PET-OMat-S (machine-learned potential) run on LaNiCuSi in P6_3mc, No. 186 finished: average volume per atom = 18.2 Å^3/atom
HSE run on MgIn2GeN4 in I-42m, No. 121, -0.5% (100) biaxial strain finished: average volume per atom = 13.5 Å^3/atom
TM run on InCl in Cmcm (remark: doubtful: it relaxed to a cell whose proportions differ from the given one's by over 8%) finished: average volume per atom = 27.2 Å^3/atom; vs measured: InCl (P213): volume 29.56 Å³/atom (diffraction)
PET-OMat-S (machine-learned potential) run on ordered In0.5Al0.5GaPBi in Amm2, No. 38 finished: average volume per atom = 28.2 Å^3/atom
r2SCAN+rVV10 run on Heusler TiNi2In finished: average volume per atom = 13.8 Å^3/atom
PET-OMAD-S (machine-learned potential) run on ordered Hg0.25Zn0.75Se0.75Te0.25 in Pmm2, No. 25 finished: average volume per atom = 25.3 Å^3/atom
SCAN+rVV10 run on BaIn2P2 in P6_3/mmc, No. 194 finished: average volume per atom = 27.6 Å^3/atom; vs measured: BaIn2P2 (P21/m): volume 26.92 Å³/atom (90 K, diffraction)
r²SCAN run on Zr2RhNiCu2Al2 in P-4m2 finished: average volume per atom = 14.9 Å^3/atom
HISS+SOC run on YAuSn in P6_3mc, No. 186 finished: average volume per atom = 23.1 Å^3/atom; vs measured: volume 22.87 Å³/atom (diffraction)
PET-OMAD-S (machine-learned potential) run on Mg3CdO4 in Pmmm finished: average volume per atom = 10.4 Å^3/atom
r²SCAN run on ordered PbCdS1.5Te0.5 in Pm, No. 6, +1.5% uniaxial strain parallel to [010] finished: average volume per atom = 30.5 Å^3/atom
GGA-PBEsol run on Fe3N2 in I4/mmm, -0.75% uniaxial strain along [100] (remark: not the ground state) finished: average volume per atom = 8.8 Å^3/atom
r2SCAN+D3(BJ) run on BeTe in P-3m1, No. 164 finished: average volume per atom = 23.4 Å^3/atom
GGA-PBEsol run on YCuP in P-62m, No. 189 finished: average volume per atom = 16.6 Å^3/atom
r²SCAN run on LaGaAl in P-6m2, No. 187 finished: average volume per atom = 24.7 Å^3/atom
HSE run on Sn2PbSi in R3m finished: average volume per atom = 32.4 Å^3/atom
LDA run on YAlGa in P-6m2, No. 187 (remark: doubtful: it relaxed to a cell whose proportions differ from the given one's by over 8%) finished: average volume per atom = 19.3 Å^3/atom
PBEsol+D4 run on Na6OTe2 in P-3m1, No. 164 finished: average volume per atom = 22.7 Å^3/atom
r²SCAN run on CoAl3 in Cmcm, No. 63 finished: average volume per atom = 13.4 Å^3/atom
r²SCAN run on Mg6NiPtPd4 in I4/mmm, No. 139, -0.8% uniaxial strain parallel to [001] finished: average volume per atom = 15.3 Å^3/atom
HSE run on ordered K0.25Rb0.75AgSe in I4mm, No. 107 finished: average volume per atom = 28.2 Å^3/atom
SOGGA run on ordered Mg0.6Zn0.4Se in R-3m, No. 166 finished: average volume per atom = 19.3 Å^3/atom
MACE-MPA-0 (machine-learned potential) run on NbCoGa2 in P4/mmm, -3% uniaxial strain along [100] finished: average volume per atom = 14.2 Å^3/atom
LDA run on KCdSb in P4/nmm finished: average volume per atom = 29.2 Å^3/atom